DFT results

crystal & space group & case & measured & theory & remark & result \\
\hline
tetragonal WO₂ & P4₂/mnm & in the MnO₂ lattice & - & GGA-PBE & - & density of electronic states g(E) within roughly 0.4 eV on either side of the Fermi level 0.483 states/eV per atom \\
rhombohedral WSTe & R3m & - & - & optB88-vdW & - & calculated VBM–CBM gap 0.68 eV \\
monoclinic LiBO₂ & P2₁/c & - & - & r²SCAN & - & shortest bond length from Li to its first coordination sphere 1.925 Å; longest Li bond length in the first coordination shell 1.977 Å \\
cubic Pt₃Al & - & under uniaxial strain of +1.5% in the [110] direction & - & GGA-PBEsol & - & mean atomic volume 14.6 Å³/atom \\
orthorhombic TaVS₅ & Pmn2₁ & - & - & HSE & - & calculated VBM–CBM gap 1.61 eV \\
monoclinic CuMn₂AsSe₄ & Cm & -1% (001) biaxial strain & - & GGA-PBEsol & - & net spin moment 0.00 Bohr magnetons per atom \\
hexagonal Ta₂Al₃C₄ & P6₃/mmc & - & - & vdW-DF-cx & - & density of electronic states g(E) within roughly 0.4 eV on either side of the Fermi level 0.135 states/eV per atom \\
trigonal WMoN₂ & P3̄m1 & +1% (0001) biaxial strain & - & GGA-PBE & - & mean atomic volume 10.3 Å³/atom \\
oP10-FeB₄ & - & under 7.5 GPa pressure & FeB4 (Pnnm) at ambient pressure: band gap = 0 eV (a metal, no gap) & GGA-PBEsol & - & calculated VBM–CBM gap 0.00 eV \\
As₄S₃Se₃ & - & 2D sheet & - & HSE & - & conduction band minimum below the vacuum level 4.66 eV \\
rhombohedral Mn₂PBr & R3m & - & - & DFT-LDA & - & formation energy -0.14 eV per atom \\
orthorhombic Mg₂Fe₂SnSb & Pnma & - & - & GGA-PBE & - & net spin moment 0.70 Bohr magnetons per atom \\
CrGeTe₃ & - & 2D sheet, +1.2% in-plane biaxial strain & - & GGA-PBEsol & - & ionization potential (IP) 5.03 eV \\
ScMg & Pm-3m & on the lattice of CeMg & - & GGA-PBE & - & compression modulus 21 GPa \\
AuFeP & P-62m & - & - & PET-OMat-S (machine-learned potential) & without LO-TO splitting & highest optical phonon frequency at Γ 323 cm-1 \\
orthorhombic YTiCoNi & Pmc2₁ & in the YScCoNi lattice & - & PW91 & - & density of electronic states g(E) within roughly 0.2 eV on either side of the Fermi level 1.089 states/eV per atom \\